DFT results

At the TM level, a neutral Au vacancy (site 2 of 2) in Pd12Au3Bi [P4/mmm, No. 123] (32-atom cell) shows a density of states within about 0.4 eV of the Fermi energy of 1.094 states/eV per atom. At the DFT-LDA level, rock-salt ScSe [Fm-3m, No. 225] shows a density of states within about 0.4 eV of the Fermi energy of 0.655 states/eV per atom. At the optB88-vdW level, a Hg-for-Al substitution in Zr6RhAl2 [P-62m, No. 189] (1 in 6) shows a density of states within about 0.4 eV of the Fermi energy of 1.090 states/eV per atom. According to DFT (PBEsol), a neutral O vacancy in Ba5Bi3O [Fmmm, No. 69] (36-atom cell) has a density of states within about 0.4 eV of the Fermi energy of 0.255 states/eV per atom. According to DFT (PBEsol), a substitutional Si impurity (11-fold site) in omega-phase Ti (1 in 36) has a density of states within about 0.4 eV of the Fermi energy of 1.154 states/eV per atom. At the DFT (PBEsol) level, a Zr-for-Ti substitution in TiRh5 [Cmmm, No. 65] (1 in 6) shows a density of states within about 0.4 eV of the Fermi energy of 1.032 states/eV per atom. According to r2SCAN meta-GGA, I substituting for Te (site 2 of 2) in mitrofanovite Pt3Te4 [R-3m] (1 in 16) has a density of states within about 0.4 eV of the Fermi energy of 0.324 states/eV per atom. At the DFT (PBEsol) level, BaOs4Sb12 skutterudite shows a density of states within about 0.4 eV of the Fermi energy of 0.722 states/eV per atom. At the MS0 level, a neutral B vacancy (site 1 of 3) in CrB2 [P63/mmc, No. 194] (48-atom cell) shows a density of states within about 0.4 eV of the Fermi energy of 0.379 states/eV per atom. According to DFT (PBEsol), Pt6Te7I [Pm, No. 6] (middle pair) has a density of states within about 0.4 eV of the Fermi energy of 0.389 states/eV per atom and a pair interaction energy (negative = attractive) of 0.015 eV. According to HSE03, ordered Sr0.5Ca1.5Zn [P4mm, No. 99] has a density of states within about 0.4 eV of the Fermi energy of 0.742 states/eV per atom. At the HSE06 hybrid DFT level, a neutral Sc vacancy (14-fold site) in Y2Sc2O [P4/mmm, No. 123] (30-atom cell) shows a density of states within about 0.4 eV of the Fermi energy of 0.853 states/eV per atom. At the r2SCAN meta-GGA level, ScHfPt [Pnma, No. 62] shows a density of states within about 0.4 eV of the Fermi energy of 0.629 states/eV per atom. At the r2SCAN meta-GGA level, Ti7Sn4 [R-3m, No. 166] shows a density of states within about 0.4 eV of the Fermi energy of 0.960 states/eV per atom. Measurements on MgV2O4 (tetragonally distorted spinel, I-4m2) find an ordered moment of 0.47 μB (for V, neutron diffraction). According to MS-PBEl, MgV2O4 [Imma, No. 74] has a density of states within about 0.4 eV of the Fermi energy of 0.305 states/eV per atom, a spin polarization P close to the Fermi level of 99.99 % and a largest single-site spin moment (m_max) of 2.030 μ_B. At the r2SCAN+rVV10 level, a Zn-for-Pt substitution (next to 4 Mn and 8 Pt) in YMnPt6 [P4/mmm, No. 123] (1 in 24) shows a density of states within about 0.4 eV of the Fermi energy of 0.620 states/eV per atom, a spin polarization P close to the Fermi level of 6.97 % and a largest single-site spin moment (m_max) of 4.213 μ_B.